Simulation summary

At the PBEsol level, a (1 0 0)-oriented surface of ordered Al0.4Ga0.6P (I-4m2, tetragonal) (7.8 Å film) shows a CBM depth below vacuum of 4.3 eV.
According to MACE-MPA-0 (machine-learned potential), silica (R32, rhombohedral) has a formation energy from the elements of -2.9 eV/atom. As measured, SiO2 (α-tridymite) has a formation enthalpy of -909 kJ/mol.
At the PBE+D3(BJ) level, a (0001)-oriented surface of rhombohedral indium oxide (12.3 Å film) shows a CBM depth below vacuum of 4.8 eV. In experiments on In2O3 (Ia-3), the electron affinity is 4.5 eV.
At the HSE06@PBE level, a 2D slab of LiPO2H2 (C2/m, monoclinic) (2 layers) shows an ionization energy of 7.4 eV.
According to optB88-vdW, titanium disulfide (P-3m1, trigonal) has a cell volume per atom of 20 Å^3/atom. Experimentally, it has a volume of 18.96 Å³/atom (diffraction).
At the PBEsol level, neutral V_Al in ordered In0.5Al0.5N (P3m1, trigonal) (36-atom cell, from the pure elements) shows a formation energy of 8.7 eV.
According to PBEsol, AlGa2InO6 (R3, rhombohedral) has an average electron effective mass of 0.24 m₀.
At the PBEsol level, neutral V_Ca (next to 8 Al and 4 As) in Al3Ca2As3 (P4mm, tetragonal) (32-atom cell) shows a density of states N(E) averaged over approximately EF ± 0.4 eV of 0.301 states/eV per atom.
According to LDA, a (11-20)-oriented surface of AlGaNP (P3m1, trigonal) (5.2 Å film) has a CBM depth below vacuum of 4.4 eV.
At the LDA level, In2Ga2AlP5 (Imm2) shows an average electron effective mass of 0.12 m₀.
At the HSE06 level, a 2D slab of bismuth telluride (R-3m, rhombohedral) (2 layers) shows an ionization energy of 5.2 eV. Experimentally, Bi2Te3 (R-3m) has an ionisation energy of 5.3 eV (photoemission threshold).
According to r2SCAN+rVV10, a (1 0 0)-oriented surface of Nb3B2 (P4/mbm, tetragonal) (12.4 Å film) has a WF of 3.9 eV. When Nb3B2 (P4/mbm) is measured, the work function is 3.37 eV (298 K).
According to r2SCANh, ordered In1.5Al0.5O3 (R3, rhombohedral) has a calculated E_gap of 3.0 eV.
At the PBEsol level, BaGe5 (Imma, orthorhombic) shows a cell volume per atom of 23 Å^3/atom. In the lab, BaGe5 (Imma) shows a volume of 23.24 Å³/atom (293 K, diffraction).
According to LAK, ordered Nb3Al0.5Ga0.5 (Pm-3, cubic) has a density of states N(E) averaged over approximately EF ± 0.4 eV of 1.143 states/eV per atom.
According to LAK, Mg_Al in aluminum arsenide (1 in 16) (remark: doubtful: it includes the strain energy of another functional's geometry) has a ΔE_sub of 1.0 eV.